Simulation summary

- trigonal HgMg2S2Se (P3m1, no. 156): MACE-MPA-0 (machine-learned potential) shear modulus (VRH average) 14.45 GPa, Young's modulus (Voigt–Reuss–Hill average) 39.50 GPa, elastic stiffness c11 75.10 GPa, elastic stiffness c12 38.58 GPa, elastic stiffness c13 34.84 GPa, elastic stiffness c33 78.14 GPa
- trigonal intermetallic AuAlSn2 (P-3m1, no. 164): PET-MAD-S 1.6 (machine-learned potential) shear modulus (VRH average) 22.72 GPa, Young's modulus (Voigt–Reuss–Hill average) 61.47 GPa, elastic stiffness c11 97.25 GPa, elastic stiffness c12 54.52 GPa, elastic stiffness c13 52.71 GPa, elastic stiffness c33 112.7 GPa
- orthorhombic magnesium zirconium oxide MgZr2O5 (Cmcm, no. 63): rigid-ion Morse (force field) shear modulus (VRH average) 68.69 GPa, Young's modulus (Voigt–Reuss–Hill average) 180.5 GPa, Poisson's ratio ν_H in the Hill approximation 0.314, speed of sound (longitudinal, polycrystalline) 7.665 km/s, polycrystalline shear wave velocity 3.993 km/s, Debye temperature (elastic) 554.4 K
- tetragonal intermetallic Mg2PdZn (P4/mmm, no. 123): PET-OMat-S (machine-learned potential) shear modulus (VRH average) 27.26 GPa, Young's modulus (Voigt–Reuss–Hill average) 71.71 GPa, elastic stiffness c11 78.67 GPa, elastic stiffness c12 62.17 GPa, elastic stiffness c13 56.69 GPa, elastic stiffness c33 75.33 GPa
- monoclinic HfPtS2Se2 (Pm, no. 6): PET-OMat-S+D3(BJ) (machine-learned potential) shear modulus (VRH average) 23.76 GPa, Young's modulus (Voigt–Reuss–Hill average) 60.08 GPa, Poisson's ratio ν_H in the Hill approximation 0.264
- B2 CoFe: EAM (force field) shear modulus (VRH average) 68.39 GPa, Young's modulus (Voigt–Reuss–Hill average) 183.0 GPa, elastic stiffness c11 221.9 GPa, elastic stiffness c12 170.9 GPa, elastic stiffness c44 129.1 GPa, Poisson's ratio ν_H in the Hill approximation 0.338
- trigonal strontium hafnium bromide SrHfBr2 (P-3m1, no. 164): PET-MAD-S 1.6 (machine-learned potential) shear modulus (VRH average) 28.76 GPa, Young's modulus (Voigt–Reuss–Hill average) 68.14 GPa, elastic stiffness c11 97.19 GPa, elastic stiffness c12 32.29 GPa, elastic stiffness c13 7.97 GPa, elastic stiffness c33 54.83 GPa
- ScNiBi (F-43m), on the lattice of ScNiSb: MACE-MPA-0 (machine-learned potential) shear modulus (VRH average) 61.97 GPa, Young's modulus (Voigt–Reuss–Hill average) 161.6 GPa, elastic stiffness c11 227.6 GPa, elastic stiffness c12 92.07 GPa, elastic stiffness c44 58.37 GPa, Poisson's ratio ν_H in the Hill approximation 0.304
- trigonal scandium gallium nitride ScGaN2 (P3m1, no. 156): SevenNet-0 (machine-learned potential) shear modulus (VRH average) 50.82 GPa, Young's modulus (Voigt–Reuss–Hill average) 136.3 GPa, elastic stiffness c11 214.6 GPa, elastic stiffness c12 98.96 GPa, elastic stiffness c13 113.6 GPa, elastic stiffness c33 206.5 GPa
- GeO2 (P42/mnm), on the lattice of TiO2: DFT (PBE) shear modulus (VRH average) 93.40 GPa, Young's modulus (Voigt–Reuss–Hill average) 218.4 GPa, elastic stiffness c11 152.1 GPa, elastic stiffness c12 32.17 GPa, elastic stiffness c13 99.37 GPa [measured: unstrained GeO2 (P42/mnm): C11 337.2 GPa (single crystal, ultrasonics); unstrained GeO2 (rutile structure, P42/mnm): shear modulus 150.8 GPa (298 K, isotropic average), C12 188.2 GPa (298 K), C13 187.4 GPa (298 K); unstrained GeO2 (tetragonal, P42/mnm): Young's modulus 378 GPa]
- WZ indium arsenide: DFT (PBE) (remark: doubtful) shear modulus (VRH average) 23.63 GPa, Young's modulus (Voigt–Reuss–Hill average) 60.98 GPa, elastic stiffness c11 82.34 GPa, elastic stiffness c12 36.68 GPa, elastic stiffness c13 25.24 GPa, elastic stiffness c33 97.25 GPa [measured: InAs (F-43m): Young's modulus 74 GPa; InAs (zincblende, F-43m): shear modulus 31.4 GPa (isotropic polycrystal average)]
- hexagonal gallium arsenide (P63mc, no. 186), lattice parameters set to InAs values: r2SCAN meta-GGA shear modulus (VRH average) 30.04 GPa, Young's modulus (Voigt–Reuss–Hill average) 61.72 GPa, elastic stiffness c11 60.65 GPa, elastic stiffness c12 4.57 GPa, elastic stiffness c13 -1.76 GPa, elastic stiffness c33 72.66 GPa [measured: unstrained GaAs (F-43m): shear modulus 46.6 GPa; unstrained GaAs (zincblende, F-43m): Young's modulus 120 GPa]